According to GGA-PBE, CoNi3Al4Si4 (Cm) (2 + 2 superlattice) has a density of states within about 0.4 eV of the Fermi level of 0.379 states/eV per atom.
At the r2SCAN meta-GGA level, orthorhombic TiVSiGe (Pmmm) (m/n superlattice, m = 2, n = 2) shows a density of states within about 0.4 eV of the Fermi level of 0.567 states/eV per atom.
According to DFT-LDA, rhombohedral W2N (R-3m) has a density of states within about 0.4 eV of the Fermi level of 0.539 states/eV per atom.
According to RPBE, TaAlAg2 (Pccm) (2 + 2 superlattice) has a density of states within about 0.4 eV of the Fermi level of 0.504 states/eV per atom.
According to LDA (VWN), tetragonal TiVCo4Sn2 (P4/nmm) (m/n superlattice, m = 2, n = 2) (remark: doubtful) has a density of states within about 0.4 eV of the Fermi level of 0.895 states/eV per atom and a spin polarisation near the Fermi level of 11.64 %.
According to AM05, AgAuPdSn (Pmn21) has a density of states within about 0.4 eV of the Fermi level of 0.371 states/eV per atom.
Measurements on Co (P63/mmc) find an ordered moment of 1.71 μB (powder, for Co). According to WC, hcp Co (P63/mmc) has a density of states within about 0.4 eV of the Fermi level of 1.001 states/eV per atom, a spin polarisation near the Fermi level of -40.91 % and a largest spin moment on one atom of 1.611 μB.
According to PBE+D3(BJ), monoclinic PtPdTe2SeS (Pm) (m/n superlattice, m = 2, n = 2) has a density of states within about 0.4 eV of the Fermi level of 0.363 states/eV per atom.